DFT results

Within rSCAN, rock-salt niobium carbide is found to have a mean atomic volume of 11.1 Å^3/atom. Experimentally, NbC (Fm-3m) has a volume of 11.16 Å³/atom (diffraction). tsumoite (bismuth monotelluride) ((0001) plane strained biaxially by -3%) was studied in GFN1-xTB (tight binding), where its mean atomic volume equals 30.4 Å^3/atom. When unstrained BiTe (P-3m1) is measured, the volume is 33.89 Å³/atom (diffraction). Within PBE, CuZr [Cm, No. 8] ((100) plane strained biaxially by -2%) is found to have a mean atomic volume of 17.5 Å^3/atom. In4PAs3 [Pc] was studied in LDA, where its mean atomic volume equals 26.5 Å^3/atom. Ge₂V₂O₅ [P3̄m1, No. 164] was studied in rev-vdW-DF2, where its mean atomic volume equals 12.0 Å^3/atom. B1 zinc telluride was studied in PBEsol, where its mean atomic volume equals 22.6 Å^3/atom. When ZnTe (F-43m) is measured, the volume is 28.22 Å³/atom (diffraction). Cs4SeS4 [P-43m] (+1.5% biaxial strain in the (111) plane) was studied in PBEsol+D3(BJ), where its mean atomic volume equals 35.3 Å^3/atom. Within PBE, HfWC₂ [Fd3̄m, No. 227] is found to have a mean atomic volume of 11.3 Å^3/atom. cubic copper chromite was studied in PBEsol, where its mean atomic volume equals 10.0 Å^3/atom. In experiments on CuCr2O4 (I41/amd), the volume is 10.10 Å³/atom (293 K, diffraction). CsCl-type CoSi [Pm-3m] was studied in PBEsol, where its mean atomic volume equals 10.4 Å^3/atom. Within PBEsol, PbSiSb₂ [R3m, No. 160] is found to have a mean atomic volume of 32.0 Å^3/atom. Within PBEsol, PtNiSi [P63/mmc] (at 10 GPa) is found to have a mean atomic volume of 11.9 Å^3/atom. CoAg₃Cu₂ [P4mm, No. 99] was studied in EAM (force field), where its mean atomic volume equals 14.6 Å^3/atom. Within EAM (force field), PtCu₅ [P3̄m1, No. 164] is found to have a mean atomic volume of 12.2 Å^3/atom. Within PBE, MgMnO₃ [R3̄, No. 148] (remark: not the ground state) is found to have a mean atomic volume of 9.9 Å^3/atom. Within PBEsol, Au4AgIn2Sn [Pmm2] (-0.75% uniaxial strain along [100]) is found to have a mean atomic volume of 19.9 Å^3/atom.